| Formula | Space group | System | Method | Remark | Result | measured |
|---|---|---|---|---|---|---|
| monoclinic cobalt diphosphide | P2$_{1}$/c | - | r2SCANh | - | average volume per atom 12.8 Å^3/atom | - |
| B1 zirconium carbide | - | - | r2SCAN+rVV10 | - | average volume per atom 13.0 Å^3/atom | volume 12.98 Å³/atom (298 K, diffraction) |
| half-Heusler YNiSb | - | - | DFT (LDA) | - | lattice constant a 6.211 Å | a = 6.312 Å (diffraction) |
| monoclinic Ag$_{2}$MoI$_{4}$O$_{14}$ | C2/c | - | r2SCAN+D4 | - | E$_{form}$ -0.67 eV atom⁻¹ | - |
| orthorhombic cobalt monophosphide | - | - | r2SCAN+D4 | - | lattice constant a 4.988 Å; lattice parameter b 3.247 Å; c-axis lattice parameter 5.526 Å | a = 5.6 Å (oP8, on the paper's own axes) |
| Ti$_{2}$InC MAX phase | - | - | r2SCAN0 | - | average volume per atom 14.7 Å^3/atom | - |
| ScF3 | Pm-3m | - | vdW-DF-cx | - | lattice constant a 4.036 Å | a = 4.01 Å (cubic, A-site-vacant perovskite) |
| rutile titanium dioxide | - | - | MS2 | - | lattice constant a 4.600 Å; c-axis lattice parameter 2.954 Å | a = 4.594, c = 2.959 Å (rutile) |
| TiMn$_{2}$ Laves phase | - | - | PBE+D3 | - | magnetization M 0.00 μB/atom | - |
| chalcopyrite silver aluminum sulfide | - | - | revTPSS | - | average volume per atom 21.2 Å^3/atom | volume 20.80 Å³/atom (diffraction) |
| cubic potassium tantalate | - | - | hybrid DFT (HSE06) | the highest of several | LO phonon frequency at Γ 806 1/cm | - |
| rock salt silver bromide | - | single point on the r2SCAN geometry | r2SCAN with independent particles and HSE06's gap | - | optical permittivity ε$_{opt}$ 5.01 | electronic permittivity 4.6 |